{"formula": "SnSSe", "sg": "#187", "case": "at the lattice parameters of TiSSe", "xc": "PBE+D3(BJ)", "near-Fermi-level density of states (DOS, window half-width ≈ 0.2 eV) [states/eV per atom]": 0.430}
{"formula": "VTiTa2C4", "sg": "#10", "case": "biaxially strained by -1% in the (010) plane", "xc": "DFT (PBEsol)", "near-Fermi-level density of states (DOS, window half-width ≈ 0.2 eV) [states/eV per atom]": 0.399, "energy relative to the unstrained structure [meV atom⁻¹]": 4.696, "mean in-plane normal stress in the tension-positive convention [GPa]": -6.927}
{"formula": "FeMnCO4", "sg": "#62", "xc": "PBE+U", "maximum spin magnetic moment on a single atom [μ_B]": 4.620}
{"formula": "L10 NiPt", "case": "external pressure of 16 GPa", "xc": "MEAM (force field)", "wavenumber of the lowest-lying optical phonon at the Brillouin zone centre (negative if imaginary) [1/cm]": 211.3}
{"formula": "HfZrO4", "sg": "Cmmm", "case": "at 4 GPa", "xc": "HSE06@PBE", "theoretical VBM–CBM gap [eV]": 5.7}
{"formula": "CdF2", "sg": "Pbcn", "xc": "DFT (PBEsol)", "electron effective mass [m0]": 0.41, "measured": "CdF2 (Fm-3m): electron mass = 0.4 m_e"}
{"formula": "Pd2CsF5", "sg": "#74", "case": "biaxially strained by +0.75% in the (001) plane", "xc": "PET-MAD-S 1.6 (machine-learned potential)", "mean atomic volume [Å3/atom]": 18, "measured": "unstrained Pd2CsF5 (Imma): volume = 17.03 Å³/atom (diffraction)"}
{"formula": "Al3In3N4P2", "sg": "#156", "xc": "DFT (LDA)", "near-Fermi-level density of states (DOS, window half-width ≈ 0.4 eV) [states/eV per atom]": 0.089}
{"formula": "B2 AgSc", "xc": "DFT (PBEsol)", "heat of formation [eV atom⁻¹]": -0.3, "measured": "formation enthalpy = -52.5 kJ/mol"}
{"formula": "Bi3SbS3Te3", "case": "two-dimensional crystal, biaxial in-plane strain ε = +1%", "xc": "HSE06@PBE", "remark": "doubtful", "CBM depth below vacuum [eV]": 4.9}
{"formula": "ZnPt", "sg": "P213", "xc": "DFT (PBE)", "near-Fermi-level density of states (DOS, window half-width ≈ 0.2 eV) [states/eV per atom]": 0.401}
{"formula": "NbTaK2O6", "sg": "#6", "xc": "PBE0@PBE", "theoretical VBM–CBM gap [eV]": 4.4, "measured": "KTa0.5Nb0.5O3 (alloy): band gap = 3.6 eV"}